With MACE-MPA-0 (machine-learned potential), we obtain for Ba2BiTaO6 [C2/m] a volume of 16.3 Å³/atom.
With r2SCAN+rVV10, we obtain for Zr3S4Te2 [P-3m1] (+1% biaxial strain in the (0001) plane, other dimensions held) a lowest optical phonon at the zone centre (negative if imaginary) of 18.50 cm⁻¹.
Calculations on InBi2SbTe6 [Cm, No. 8] with DFT-r2SCAN (remark: doubtful: it includes the strain energy of another functional's geometry) yield a formation energy of -0.26 eV/atom.
Calculations on BiCu2LiS4 [I-42m, No. 121] with DFT-PBEsol yield a bulk modulus of 55 GPa.
With DFT-PBEsol, we obtain for BiLi2K [R-3m, No. 166] an elastic constant C33 of 17.65 GPa, an elastic constant C44 of 6.49 GPa, a Poisson's ratio (Hill average) of 0.175, a longitudinal speed of sound in a polycrystal of 2.907 km/s, a transverse speed of sound in a polycrystal of 1.825 km/s and an elastic Debye temperature of 195.6 K.
With PET-OMAD-S (machine-learned potential), we obtain for ordered Ge0.5Si1.5C3 [Cm, No. 8] (remark: without LO-TO splitting) a highest zone-center phonon frequency of 1038 cm-1.
With LDA (VWN), we obtain for AlAg [P2/m, No. 10] a density of states within about 0.2 eV of the Fermi level of 0.343 states/eV per atom.
With PET-OMAD-S (machine-learned potential), we obtain for TiNb2Ta2N5 [P3m1] a shear modulus (Hill average) of 184.7 GPa, a Young's modulus (Hill average) of 458.1 GPa, an elastic constant C11 of 529.0 GPa, an elastic constant C12 of 162.6 GPa, an elastic constant C13 of 148.6 GPa and an elastic constant C33 of 680.0 GPa.
Calculations on SnCa2Te3 [Immm, No. 71] (-1% strain applied along the [010] axis) with DFT-r2SCAN yield a calculated smallest direct gap of 1.411 eV.
With r2SCAN+rVV10, we obtain for orthorhombic lanthanum orthotantalate a calculated smallest direct gap of 4.120 eV.
With DFT (LDA), we obtain for ordered Zn0.75Cd0.25Te [Amm2, No. 38] a calculated band gap of 0.75 eV.
Calculations on Al2CuAsS2 [I-4m2, No. 119] with DFT-r2SCAN yield a mean electron effective mass of 0.33 m_e.
Calculations on Ti4Si3GeTe4 [I-42m] with DFT-HSE06 (remark: doubtful: it includes the strain energy of another functional's geometry) yield a formation energy of -0.66 eV/atom.
Calculations on Au3VSe4 [P-43m] with DFT-r2SCAN (remark: without LO-TO splitting) yield a highest zone-center phonon frequency of 283 cm-1.
Calculations on BSi2As [I-42d, No. 122] with PET-OMAD-S (machine-learned potential) yield a volume of 16.1 Å³/atom.
With MS-PBEl, we obtain for CuNiCa [Imma, No. 74] a density of states within about 0.2 eV of the Fermi level of 0.349 states/eV per atom.
Calculations on PtNbSi [P6_3mc, No. 186] (lattice fixed to that of HfPtSi) with DFT (LDA) yield a density of states within about 0.2 eV of the Fermi level of 0.959 states/eV per atom.
When unstrained Sb2S3 (orthorhombic stibnite, Pnma) is measured, the band gap is 1.7 eV (single crystal, optical absorption). Calculations on orthorhombic diantimony trisulfide ((001) in-plane biaxial strain of +1.5%) with r2SCAN50 yield a calculated band gap of 3.79 eV.
Calculations on ZrGe2 [Cmcm] with DFT-PBEsol yield a density of states within about 0.2 eV of the Fermi level of 0.260 states/eV per atom.
With DFT-r2SCAN, we obtain for ordered PbS0.25Se0.5Te0.25 [R3m, No. 160] ((11-20) in-plane biaxial strain of +3%) a volume of 31.2 Å³/atom.
Calculations on Hg6S5Se [P31m, No. 157] with PET-OMat-S (machine-learned potential) yield a formation energy of -0.13 eV/atom.
Calculations on In2Sc3YN6 [P3m1, No. 156] with DFT-PBEsol yield a calculated smallest direct gap of 0.913 eV.
Calculations on InAgCaSi2 [I-4m2, No. 119] with RPA@r2SCAN yield a formation energy of -0.11 eV/atom.
Calculations on Co3FeCa2Si2P2 [C2, No. 5] ((001) in-plane biaxial strain of -1.2%) with PET-MAD-S 1.6 (machine-learned potential) (remark: without LO-TO splitting) yield a highest zone-center phonon frequency of 408 cm-1.